Q: What does hybrid DFT (HSE06) give for GeSc$_2$S$_2$Te$_2$ [No. 25] (at 0.5 GPa) (remark: doubtful)?
A: The computed minimum vertical band gap is 1.215 eV.

Task: estimate the OFR2 result for NiCo$_4$Pd [No. 156] (with the lattice vectors of PtCo$_4$Pd).
Answer: N(E) within ~0.2 eV of E$_F$ 0.886 states/eV per atom, spin polarisation near the Fermi level -63.03 % and largest local magnetic moment (spin contribution) 1.858 μ_B

Q: What does DFT (r2SCAN) give for Ba2SnAsBi [Cmc21]?
A: The calculated density is 5.958 g/cm3, the average nearest-neighbor distance ⟨d$_{NN}$⟩ is 3.073 angstrom, the lattice parameter a is 4.598 angstrom, the lattice parameter b is 21.53 angstrom, the c-axis length is 7.625 angstrom and the average of the 2 shortest interatomic distances from the Sn site is 2.825 angstrom.

Q: What does LAK give for WAl2 [P6422] (at 4 GPa)?
A: The computed E$_g$ is 0.00 eV.

Task: estimate the DFT (LDA) result for ScNiAl$_2$ [No. 63].
Answer: N(E) within ~0.2 eV of E$_F$ 0.447 states/eV per atom

Q: What does DFT-PBEsol give for LaCuO$_2$ [No. 194]?
A: The strong-absorption onset (α = 10 μm⁻¹) is 2.783 eV, the power reflection coefficient at 589 nm is 18.83 %, the refractive index at 589 nm is 2.533, the Im(ñ) at 589 nm is 0.000, the refractive index at 193 nm is 2.004 and the Im(ñ) at 193 nm is 0.911.

Q: What does rev-vdW-DF2 give for Sn$_3$Pt$_2$Se$_{10}$ [No. 164]?
A: The volume is 23.8 Å3/atom.

Task: estimate the LAK result for Mn$_6$B$_2$Si [No. 71] (-2.4% biaxial strain parallel to (100)).
Answer: N(E) within ~0.4 eV of E$_F$ 0.946 states/eV per atom

Q: What does PET-OMat-S+D3(BJ) (machine-learned potential) give for In$_4$PbGe$_3$Te$_4$ [No. 6] ((001)-plane biaxial strain: +2.25%, cell clamped out of plane)?
A: The ΔE vs. the undeformed cell is 7.811 meV/atom and the mean in-plane normal stress in the tension-positive convention is 1.607 GPa.

Task: estimate the DFT (r2SCAN) result for L12 TaCo$_3$ [No. 221].
Answer: volume 11.7 Å3/atom
Experimentally, TaCo3 (Pm-3m) has a volume of 12.36 Å³/atom (diffraction).

Task: estimate the PBEsol+U result for SmMn$_2$Sn$_2$ [No. 139] (remark: not the ground state).
Answer: N(E) within ~0.2 eV of E$_F$ 1.020 states/eV per atom, spin polarisation near the Fermi level -13.87 % and largest local magnetic moment (spin contribution) 5.664 μ_B

Task: estimate the DFT-PBEsol result for Au3Ag4Zn2In3 [P3m1].
Answer: volume 18.0 Å3/atom

Q: What does GFN1-xTB (tight binding) give for Ti$_4$InCN$_2$ [No. 187] (remark: without LO-TO splitting)?
A: The highest-frequency Γ mode without LO–TO splitting is 576 cm⁻¹.

Task: estimate the SCAN result for NiAgCuAl [No. 47].
Answer: N(E) within ~0.2 eV of E$_F$ 0.408 states/eV per atom and average electron speed at the Fermi level 6.131 10⁵ m/s

Task: estimate the rev-vdW-DF2 result for TiReTe$_4$ [No. 59].
Answer: formation energy -0.29 eV/atom

Q: What does DFT-PBEsol give for ZrTaW$_2$C$_4$ [No. 12] (at 4.5 GPa)?
A: The volume is 10.8 Å3/atom.

Q: What does vdW-DF-C09 give for ZrTiV3Ir [R3m] (remark: doubtful: it includes the strain energy of another functional's geometry)?
A: The formation energy is -0.41 eV/atom.

Q: What does AK13 give for GaSF [No. 156] (at 0.5 GPa) (remark: doubtful)?
A: The direction-averaged hole mass m$_h$ (harmonic mean) is 2.414 m0.

Task: estimate the DFT-PBEsol result for Hg$_3$ZnS$_2$Te$_2$ [No. 156].
Answer: Hill shear modulus 15.16 GPa, polycrystalline Young's modulus (Hill) 41.38 GPa, C$_{11}$ 70.90 GPa, C$_{12}$ 41.43 GPa, C$_{13}$ 35.50 GPa and C$_{33}$ 93.06 GPa

Task: estimate the hybrid DFT (HSE06) result for Sr2FeCuO4 [C2/m] (at 4.5 GPa).
Answer: magnetization M 0.00 μB/atom

Task: estimate the PET-OMat-S (machine-learned potential) result for Ni$_4$BPb [No. 123].
Answer: formation energy 0.02 eV/atom

Q: What does DFT-PBEsol give for Au$_7$Ni$_2$In$_2$ [No. 71]?
A: The formation energy is -0.06 eV/atom.

Q: What does DFT (r2SCAN) give for KCaHf$_2$O$_6$ [No. 65]?
A: The N(E) within ~0.2 eV of E$_F$ is 0.656 states/eV per atom.

Task: estimate the PET-OMat-S+D3(BJ) (machine-learned potential) result for Hg$_4$CdSe$_4$Te [No. 44].
Answer: formation energy -0.20 eV/atom

Q: What does WC give for Zr$_2$C [No. 164]?
A: The N(E) within ~0.2 eV of E$_F$ is 0.725 states/eV per atom and the average electron speed at the Fermi level is 2.866 10⁵ m/s.

Task: estimate the PBEsol+DMFT result for Ni3AuSn2 [P6/mmm] (P6/mmm order with 67% unlike pairs).
Answer: largest long-lived d-shell local moment in the paramagnetic state 0.096 μ_B, max. instantaneous d moment 0.971 μ_B and quasiparticle mass enhancement 1.398

Q: What does MACE-MPA-0 (machine-learned potential) give for La$_2$PdCuO$_6$ [No. 148] (+2% biaxial strain parallel to (0001))?
A: The volume is 12.8 Å3/atom.

Task: estimate the TM result for CrGaSe3 [P21/m] (spins ferromagnetic) (remark: doubtful: it includes the strain energy of another functional's geometry).
Answer: formation energy -0.55 eV/atom

Task: estimate the DFT (r2SCAN) result for Rh$_5$Ge [No. 12].
Answer: N(E) within ~0.2 eV of E$_F$ 1.120 states/eV per atom

Task: estimate the PET-OMat-S (machine-learned potential) result for TlPS$_3$ [No. 71].
Answer: volume 27.8 Å3/atom
Measurements on TlPS3 (Immm) find a volume of 24.65 Å³/atom (diffraction).

Task: estimate the DFT-PBEsol result for CuBeSe2 [I-42d] (+0.5% uniaxial strain along [110]).
Answer: N(E) within ~0.2 eV of E$_F$ 0.662 states/eV per atom, ΔE vs. the undeformed cell 0.064 meV/atom and axial stress under uniaxial loading (tensile positive) 0.346 GPa

Task: estimate the vdW-DF-cx result for CuCo2GaTe4 [I-42m] (remark: not the ground state; doubtful).
Answer: computed E$_g$ 0.00 eV